DFT results

formula & symmetry & case & functional & remark & calculated electronic band gap [eV] & lab value \\
\hline
WMoS4 & P-6m2 & -1.2% biaxial strain in the (0001) plane & DFT (r2SCAN) & - & 0.94 & unstrained WMoS4 (alloy, P63/mmc): band gap 1.4 eV (photoluminescence at ambient conditions) \\
monoclinic TiO$_{2}$ & P2$_{1}$/c & same cell size and shape as HfO$_{2}$ & SCAN & - & 3.01 & unstrained TiO2 (anatase, I41/amd): band gap 3.2 eV (bulk value) \\
galena (PbS) & Fm$\bar{3}$m & - & DFT (PBEsol) & - & 0.35 & band gap 0.41 eV (cubic, 298 K) \\
trigonal Lu$_{2}$O$_{2}$S & P$\bar{3}$m1 & - & GW (G0W0 from PBE) & doubtful & 4.02 & band gap 4.48 eV (powder, diffuse reflectance) \\
cubic LiCdF$_{3}$ & Pm$\bar{3}$m & - & GW (G0W0 from LDA) & - & 3.95 & - \\
tetragonal Cu$_{2}$HgSnSe$_{4}$ & I$\bar{4}$ & - & PBEsol+D3(BJ) & - & 0.00 & Cu2HgSnSe4 (stannite, I-42m): band gap 0.17 eV (300 K, direct) \\
tetragonal Fe$_{3}$SSe$_{2}$ & P4/nmm & (001) plane strained biaxially by -0.8% & rev-vdW-DF2 & - & 0.00 & - \\
hexagonal YAlO3 & P63/mmc & - & HSE06@PBE & - & 5.25 & - \\
orthorhombic KGe$_{3}$P$_{3}$ & Pmc2$_{1}$ & (001) plane strained biaxially by -1.2% & BLYP+D3 & - & 1.10 & - \\
CaC2-type SrC$_{2}$ & - & - & B3PW91 & - & 3.29 & - \\
NbReS4 & P-6m2 & at 6 GPa & DFT (LDA) & - & 0.00 & NbReS4 (alloy, P-6m2): optical gap 1.03 eV (1 layer, FTIR absorption onset) \\
trigonal Pb$_{3}$Zn$_{3}$S$_{5}$Se & P3m1 & same cell size and shape as Hg$_{3}$Zn$_{3}$S$_{5}$Se & DFT (PBEsol) & - & 0.52 & - \\